Simulation summary

compound & space group & system & measured & functional & remark & result \\
\hline
Ta$_3$AlC$_2$ MAX phase & - & Cd$_{Al}$, 25% Cd & - & GGA-PBEsol & - & near-Fermi-level density of states (DOS, window half-width ≈ 0.4 eV) 0.282 states/eV per atom \\
ordered In$_{0.5}$GaAl$_{0.5}$O$_3$ & R3 & - & - & SevenNet-0 (machine-learned potential) & - & θ$_D$^el 542.4 K \\
AlVN$_2$H & P$\bar{6}$m2 & neutral v$_{V}$, under +2% of biaxial strain in the (0001) plane (on the ordered crystal's own axes), 35-atom cell & - & GGA-PBEsol & - & average displacement of first-nearest-neighbor atoms away from the defect site 0.359 Å; largest displacement magnitude among host-lattice atoms 0.477 Å \\
ordered Ga$_{0.5}$Al$_{0.5}$Sb & P$\bar{4}$m2 & - & - & PET-OMat-S (machine-learned potential) & - & Hill-averaged shear modulus G$_H$ 29.55 GPa; aggregate Young's modulus Y (VRH) 73.59 GPa; c$_{11}$ 92.33 GPa; c$_{12}$ 17.96 GPa; c$_{13}$ 34.25 GPa; c$_{33}$ 75.39 GPa \\
tetragonal germanium(IV) oxide & - & (100) slab, 8.9 Å film & - & SevenNet-0+D3(BJ) (machine-learned potential) & - & surface energy 1.17 J/m² \\
Fe$_3$CoNi$_2$ & P4/mmm & Ru$_{Fe}$ (next to 4 Fe and 8 Ni), under +1% of biaxial strain in the (001) plane, 8.33% Ru & - & GGA-PBE & - & near-Fermi-level density of states (DOS, window half-width ≈ 0.4 eV) 1.043 states/eV per atom; spin polarization P close to the Fermi level -39.06 %; total spin moment per cell 41.01 Bohr magnetons; max. atomic spin moment m$_s$ 2.790 Bohr magnetons \\
Ga$_2$Al$_5$As$_5$Sb$_2$ & Cm & Zn$_{Al}$ (site 1 of 5), 1 in 15 & - & PBEsol+D3(BJ) & doubtful: it includes the strain energy of another functional's geometry & substitution energy 0.84 eV \\
NiAg3 & Pm-3m & - & - & EAM (force field) & - & average volume per atom 15.9 Å³/atom \\
ordered In$_{0.75}$Ga$_{0.25}$P & P$\bar{4}$3m & - & In0.75Ga0.25P (P63mc): band gap 1.6 eV (nanostructure, 10 K, photoluminescence assigned to band-to-band emission) & HSE & - & calculated band gap 1.68 eV \\
ordered InSb$_{0.3}$P$_{0.1}$As$_{0.6}$ & P1 & - & - & rSCAN & doubtful: it includes the strain energy of another functional's geometry & formation energy from the elements -0.32 eV/atom \\
TaW & Cmmm & - & - & GGA-PBEsol & - & near-Fermi-level density of states (DOS, window half-width ≈ 0.4 eV) 0.730 states/eV per atom \\
Fe$_3$CoB$_2$ & Fmm2 & (110) slab, 7.0 Å film & - & r²SCAN & - & calculated band gap 0.00 eV \\
MoSeTe & R3m & nanosheet, 2 layers & - & optB86b-vdW & doubtful & ionisation energy 5.63 eV \\
TiRuO$_4$ & Cmmm & Ta$_{Ti}$, 1 in 4 & - & GGA-PBE & - & near-Fermi-level density of states (DOS, window half-width ≈ 0.4 eV) 0.507 states/eV per atom; spin polarization P close to the Fermi level -27.35 %; total spin moment per cell 4.604 Bohr magnetons; max. atomic spin moment m$_s$ 0.670 Bohr magnetons \\
Cd$_3$In & R$\bar{3}$m & (10$\bar{1}$0) slab, 3.9 Å film & - & r²SCAN & - & WF 3.91 eV \\
wurtzite AlP & P63mc & (11-20) surface, 7.8 Å film & - & GGA-PBE & - & surface energy 0.81 J/m² \\